First-principles data

PBEsol predicts that RuMnO4 in Pmmm, orthorhombic has a unit-cell parameter a of 2.975 Å, a unit cell dimension b of 6.263 Å, a cell parameter along the c axis of 6.281 Å, a crystal density of 6.245 g/cm^3, an average nearest-neighbor distance ⟨dNN⟩ of 1.902 Å and a minimum first-shell distance around Ru of 1.901 Å.
PBE+U gives CuCrVO4 in Imma, orthorhombic a unit-cell parameter a of 5.744 Å, a unit cell dimension b of 5.796 Å and a cell parameter along the c axis of 10.43 Å.
PBEsol predicts that Cu3NiAl4 in R3, rhombohedral (remark: doubtful) has a unit-cell parameter a of 6.681 Å, a cell parameter along the c axis of 8.026 Å and a mean bond length between the Cu site and its 13 nearest neighbours of 2.693 Å.
PBE predicts that Ge2ZrTiO6 in P4/mmm has a unit-cell parameter a of 4.036 Å, a cell parameter along the c axis of 7.976 Å, a crystal density of 4.862 g/cm^3 and an average nearest-neighbor distance ⟨dNN⟩ of 2.116 Å.
PBE+D3(BJ) gives Ga5Al3Se8 in P3m1 (+2% biaxial strain in the (0001) plane) a unit-cell parameter a of 3.835 Å, a cell parameter along the c axis of 31.68 Å, a crystal density of 4.367 g/cm^3, an average nearest-neighbor distance ⟨dNN⟩ of 2.486 Å, a minimum first-shell distance around Ga of 2.453 Å and a longest Ga–neighbour distance in the first coordination sphere of 2.505 Å.
PBE gives Hf2GaAl in Cmmm a unit-cell parameter a of 6.009 Å, a unit cell dimension b of 8.226 Å, a cell parameter along the c axis of 3.014 Å, a crystal density of 10.11 g/cm^3, an average nearest-neighbor distance ⟨dNN⟩ of 2.959 Å and a minimum first-shell distance around Ga of 2.959 Å.
PBEsol predicts that Ti2Nb2CN3 in Pmmm, orthorhombic (+0.5% uniaxial strain along [010]) has a unit-cell parameter a of 3.053 Å, a unit cell dimension b of 4.334 Å, a cell parameter along the c axis of 6.132 Å, a crystal density of 6.867 g/cm^3, an average nearest-neighbor distance ⟨dNN⟩ of 2.152 Å and a minimum first-shell distance around C of 2.134 Å.
PBE+D3(BJ) gives Sb2Se3 in Pnma, orthorhombic (+1.5% uniaxial strain along [010]) a unit-cell parameter a of 11.62 Å, a unit cell dimension b of 4.047 Å, a cell parameter along the c axis of 11.26 Å, a crystal density of 6.023 g/cm^3, an average nearest-neighbor distance ⟨dNN⟩ of 2.694 Å and a minimum first-shell distance around Sb of 2.639 Å. As measured, Sb2Se3 (Pnma) has a = 11.77, b = 3.962, c = 11.62 Å (diffraction, on the paper's own axes). As measured, unstrained Sb2Se3 (orthorhombic, Pnma) has a density of 5.81 g/cm³ (298 K).
PBE gives MnS in P63/mmc, hexagonal (at 3 GPa) a unit-cell parameter a of 3.461 Å, a cell parameter along the c axis of 5.859 Å, a crystal density of 4.753 g/cm^3, an average nearest-neighbor distance ⟨dNN⟩ of 2.478 Å, a minimum first-shell distance around Mn of 2.478 Å and a longest Mn–neighbour distance in the first coordination sphere of 2.478 Å. Measurements on MnS (cubic, Fm-3m) at ambient pressure find a density of 3.99 g/cm³ (theoretical density).
r2SCAN gives chalcopyrite MgSiN2 in I-42d a unit-cell parameter a of 4.587 Å, a cell parameter along the c axis of 8.014 Å, a crystal density of 3.167 g/cm^3, an average nearest-neighbor distance ⟨dNN⟩ of 1.835 Å, a minimum first-shell distance around Si of 1.750 Å and a longest Si–neighbour distance in the first coordination sphere of 1.750 Å. Experiment gives MgSiN2 (Pna21) a density of 3140 kg/m³ (ceramic, 300 K).
r2SCAN+D3(BJ) gives CuC5N3H4S in P21, monoclinic a unit-cell parameter a of 3.700 Å, a unit cell dimension b of 10.46 Å, a cell parameter along the c axis of 8.154 Å, a crystal density of 2.146 g/cm^3, an average nearest-neighbor distance ⟨dNN⟩ of 1.228 Å and a cell angle beta (conventional cell) of 98.49 deg.
r2SCAN predicts that NaSrIn3P4 in P-43m, cubic has a unit-cell parameter a of 6.293 Å, a crystal density of 3.857 g/cm^3, an average nearest-neighbor distance ⟨dNN⟩ of 2.656 Å, a minimum first-shell distance around Na of 2.599 Å and a longest Na–neighbour distance in the first coordination sphere of 2.599 Å.